Computed values

In the lab, unstrained KZnF3 (Pm-3m) shows a volume of 13.29 Å³/atom (diffraction). We ran DFT (PBEsol) on perovskite KZnF3 (space group Pm-3m, #221) (-1.2% biaxial strain in the (110) plane) and found that its cell volume per atom is 13.2 Å³/atom.
We ran DFT (PBEsol) on AsTe (space group Fm-3m) (+0.5% uniaxial strain along [001]) and found that its cell volume per atom is 25.1 Å³/atom.
Measurements on C5H12N2S (P21/c) at ambient pressure find a volume of 9.82 Å³/atom (293 K, diffraction). When C5H12N2S (space group P21/c) (at 1 GPa) is calculated with HSE06+D3(BJ), the cell volume per atom is 8.2 Å³/atom.
We ran MACE-MPA-0 (machine-learned potential) on Co2PtIr2Al3 (space group Pmm2) and found that its cell volume per atom is 13.4 Å³/atom.
We ran SevenNet-l3i5 (machine-learned potential) on orthorhombic ordered MnS0.25Se0.5Te0.25 (space group Pmm2, #25) (at 2 GPa) and found that its cell volume per atom is 25.5 Å³/atom.
We ran r2SCAN meta-GGA on tetragonal HfAgSiAs (space group P4/nmm, #129) and found that its cell volume per atom is 17.7 Å³/atom.
We ran WC on tetragonal ordered Cd0.4Zn0.6Te (space group I-4m2, #119) and found that its cell volume per atom is 31.2 Å³/atom.
When C10H16N2O2 (P-1) at ambient pressure is measured, the volume is 8.25 Å³/atom (150 K, diffraction). We ran vdW-DF-cx on triclinic C10H16N2O2 (space group P-1, #2) (at 1.5 GPa) and found that its cell volume per atom is 7.2 Å³/atom.
When Hg2Cd4S3Se3 (space group P3m1) (at 3 GPa) is calculated with r2SCAN meta-GGA, the cell volume per atom is 26.1 Å³/atom.
When tetragonal Nb4VRh5 (space group P4/mmm, #123) (+0.75% biaxial strain in the (001) plane) is calculated with r2SCAN meta-GGA, the cell volume per atom is 15.3 Å³/atom.
As measured, SnO2 (P42/mnm) has a volume of 11.97 Å³/atom (diffraction). When cassiterite (SnO2) is calculated with DFT (PBEsol), the cell volume per atom is 12.2 Å³/atom.
We ran DFT (PBEsol) on SrMgSn2Se4 (space group Cmmm) (+3% biaxial strain in the (100) plane) and found that its cell volume per atom is 26.6 Å³/atom.
We ran DFT (PBEsol) on tetragonal Cd2InVAs4 (space group I-4, #82) (-0.75% biaxial strain in the (001) plane) and found that its cell volume per atom is 25.7 Å³/atom.
We ran PET-MAD-S 1.6 (machine-learned potential) on orthorhombic ordered Hf0.25Ti0.75C (space group Pmmm, #47) and found that its cell volume per atom is 11.7 Å³/atom.
We ran DFT (PBEsol) on 2H-LiTaS2 (-1.5% uniaxial strain along [1-100]) and found that its cell volume per atom is 15.3 Å³/atom.
We ran r2SCAN meta-GGA on tetragonal YScOS2 (space group P4/nmm, #129) and found that its cell volume per atom is 18.8 Å³/atom.
When tetragonal HgAt2 (space group I-42d, #122) is calculated with DFT-LDA, the cell volume per atom is 41.0 Å³/atom.
When hexagonal InGeP (space group P63mc, #186) is calculated with DFT (PBEsol), the cell volume per atom is 21.0 Å³/atom.
When monoclinic ordered Ba0.5Sr0.25Ca0.25S (space group P2/m, #10) is calculated with PET-MAD-S 1.6+D3(BJ) (machine-learned potential), the cell volume per atom is 28.7 Å³/atom.
We ran PET-MAD-S 1.6 (machine-learned potential) on orthorhombic Cu3Ta13 (space group Amm2, #38) and found that its cell volume per atom is 16.9 Å³/atom.
We ran DFT (PBEsol) on trigonal LaLuO3 (space group P3m1, #156) (+0.8% biaxial strain in the (11-20) plane) and found that its cell volume per atom is 14.4 Å³/atom.
We ran AM05 on LiYRhSb (space group F-43m) and found that its cell volume per atom is 17.7 Å³/atom.
When tetragonal Fe2Ni5Zn (space group I4/mmm, #139) is calculated with r2SCAN meta-GGA, the cell volume per atom is 11.1 Å³/atom.
When tetragonal Mg2Sc2Au (space group I4/mmm, #139) is calculated with r2SCAN meta-GGA, the cell volume per atom is 21.7 Å³/atom.
We ran PET-OMAD-S (machine-learned potential) on orthorhombic Zr3Rh2PdAlIn2 (space group Amm2, #38) (+1% biaxial strain in the (001) plane) and found that its cell volume per atom is 18.3 Å³/atom.
We ran r2SCAN meta-GGA on trigonal Mg2HgMnTe4 (space group P3m1, #156) (remark: not the ground state) and found that its cell volume per atom is 33.8 Å³/atom.
We ran PET-OMat-S (machine-learned potential) on cubic Sr2AlNbO6 (space group Fm-3m, #225) (-3% biaxial strain in the (001) plane) and found that its cell volume per atom is 11.8 Å³/atom.
Experimentally, WS2 (R3m) has a volume of 17.74 Å³/atom (diffraction). When rhombohedral WS2 is calculated with r2SCAN+D3(BJ), the cell volume per atom is 18.0 Å³/atom.
We ran DFT-LDA on GaSiSbN4 (space group R3) and found that its cell volume per atom is 17.0 Å³/atom.
When Ta3Nb7 (space group C2/m) (-0.5% biaxial strain in the (010) plane) is calculated with DFT (PBEsol), the cell volume per atom is 17.5 Å³/atom.
We ran HSE06 hybrid DFT on hexagonal RaO (space group P63mc, #186) and found that its cell volume per atom is 28.2 Å³/atom.
We ran PET-OMAD-S (machine-learned potential) on orthorhombic ordered Ga0.25In0.75P0.5Sb0.5 (space group Amm2, #38) and found that its cell volume per atom is 28.3 Å³/atom.